Cu3CoAl2O6 in C2/m (temperature: 300) was studied in r²SCAN, where its lattice thermal conductivity along c at 300 K by the Boltzmann equation in r2SCAN equals 88.67 W/(m K).
Experimentally, Ni3Se4 (C2/m) has a volume of 16.79 Å³/atom (diffraction). Within r2SCAN+rVV10, monoclinic Ni3Se4 is found to have a volume of 16.7 Å³ per atom.
trigonal SrNi2F6 in P-31m, #162 was studied in HSE, where its highest vibration at Γ, without the longitudinal shift, in HSE06 equals 457 cm⁻¹, its strength of the strongest infrared line in HSE06 equals 1077 km/mol per formula unit, its strength per volume of all the infrared lines in HSE06 equals 14.45 km/mol per Å³, its share of the strongest infrared line in the strength of all, in HSE06 equals 59 % and its frequency of the strongest infrared line in HSE06 equals 352 cm⁻¹.
Within Boltzmann equation in PET-MAD, on a structure that the potential relaxed and DFT didn't, trigonal CaTi3W2Fe3Co2As6 in P3m1, #156 (temperature: 300) is found to have a mean lattice thermal conductivity at 300 K by the Boltzmann equation in a learned potential of 8.07 W/(m K), a lattice thermal conductivity in its best direction at 300 K by the Boltzmann equation in a learned potential of 10.39 W/(m K), a lattice thermal conductivity in its worst direction at 300 K by the Boltzmann equation in a learned potential of 3.42 W/(m K), a ratio of the best direction's lattice thermal conductivity to the worst's at 300 K by the Boltzmann equation in a learned potential of 3.04, a mean lattice thermal conductivity with one isotope of each element at 300 K by the Boltzmann equation in a learned potential of 8.14 W/(m K) and a mean width of the phonons, as a share of their frequency, at 300 K by the Boltzmann equation in a learned potential of 0.66 %.